DFT results

Formula	Space group	Case	Theory	Remark	Result	experimental value
sodium yttrium fluoride	P4/mmm, tetragonal	-	r²SCAN	-	formation energy -3.99 eV/atom	NaYF4 (alloy, P-6): formation enthalpy -2311 kJ/mol (298 K, oxide melt solution calorimetry)
Sr$_2$Mg$_2$Rh	P2$_1$/m, monoclinic	wavelength: 633, thickness: 10	PBEsol, from the optical spectrum	-	plasma frequency of the Drude term 2.82 eV	-
Zr2TiGeO8	I-4	-	r²SCAN	without LO-TO splitting	highest phonon wavenumber at q = 0 (without LO–TO splitting) 789 cm-1	-
BaMgB₂O₅	C2, No. 5	-	r²SCAN+rVV10	-	minimum optical vibrational frequency 119 cm-1; frequency of the highest optical mode at the Γ point (LO–TO splitting included) 1489 cm-1; total width of the hyperbolic bands 551 cm-1	-
K$_2$CuBAs$_2$	C2/m, monoclinic	-	r²SCAN+rVV10	-	net spin moment 0.00 μB per atom	-
CaZn$_2$O$_3$	Pmn2$_1$, orthorhombic	-	r²SCAN	-	electron band mass 0.32 m₀	-
NaLaO(OH)$_2$	P$\bar{1}$, triclinic	-	HSE	-	computed E$_g$^dir 5.40 eV; ρ 4.24 g/cm^3; E$_{hull}$ (compound itself excluded from the hull) 47 meV per atom	-
Li$_5$NdB$_{16}$O$_{28}$	P1, triclinic	compare: mixture	RPBE	4f levels left out	RPBE equilibrium volume 10.65 Å^3/atom; formation energy computed using the RPBE functional -2.329 eV/atom	-